Calculated properties

formula & symmetry & case & lab value & functional & remark & volume [Å³/atom] \\
\hline
Ir$_{6}$WTi & P4/mmm & - & - & PET-OMat-S (machine-learned potential) & - & 15 \\
AlCo$_{2}$Lu$_{2}$ & Immm & - & - & HISS & doubtful: it relaxed to a cell whose proportions differ from the given one's by over 8% & 17 \\
Nb$_{3}$B$_{4}$ & Immm & - & volume 10.97 Å³/atom (diffraction) & DFT-r2SCAN & - & 10 \\
tetragonal Au2InSnBiSb & P-4m2, No. 115 & - & - & DFT-r2SCAN & - & 26 \\
TaAs & I41md & +1.5% uniaxial strain along [001] & - & SevenNet-0+D3(BJ) (machine-learned potential) & - & 17 \\
Ge$_{3}$SnO$_{8}$ & C2/m & - & - & rigid-ion Morse (force field) & - & 10 \\
Bi$_{2}$TeSe$_{2}$ & C2/m & - & Bi2TeSe2 (R-3m): volume 29.43 Å³/atom (diffraction) & PET-OMat-S+D3(BJ) (machine-learned potential) & - & 30 \\
BaAu2AgZn2 & C2/m & - & - & DFT-PBEsol & - & 21 \\